Computed values

At the PBE level, Zr2Al3C4 (P6_3/mmc, hexagonal) (uniaxial strain ∥ [11-20]: -1%) shows a lattice constant c of 22.33 Å, a density of 4.781 g/cm³, a mean distance to the nearest neighbour of 2.111 Å, a shortest distance from Al to its first shell of neighbours of 1.930 Å, a longest distance from Al to its first shell of neighbours of 2.059 Å and a mean transverse strain of 0.218 %. When Zr2Al3C4 (P63/mmc) is measured, c = 22.2 Å (film, X-ray diffraction). When unstrained Zr2Al3C4 (P63mc) is measured, the density is 4.73 g/cm³ (ceramic).
According to PBEsol, ScNbC2 (R-3m) (-2% biaxial strain in the (11-20) plane) has a lattice constant c of 15.47 Å, a density of 6.025 g/cm³, a mean distance to the nearest neighbour of 2.194 Å, a shortest distance from Sc to its first shell of neighbours of 2.247 Å, a longest distance from Sc to its first shell of neighbours of 2.284 Å and a strain normal to the (11-20) plane of 1.127 %.
At the PBE level, AuAlSTe (R3m, rhombohedral) (remark: doubtful) shows a lattice constant c of 20.81 Å.
According to PBEsol, Ce2NiSi3 (P-6m2, hexagonal) (uniaxial strain ∥ [11-20]: -1.5%) has a lattice constant c of 7.913 Å, a density of 6.359 g/cm³, a mean distance to the nearest neighbour of 2.537 Å, a shortest distance from Ce to its first shell of neighbours of 2.982 Å, a longest distance from Ce to its first shell of neighbours of 3.118 Å and a mean transverse strain of 0.568 %.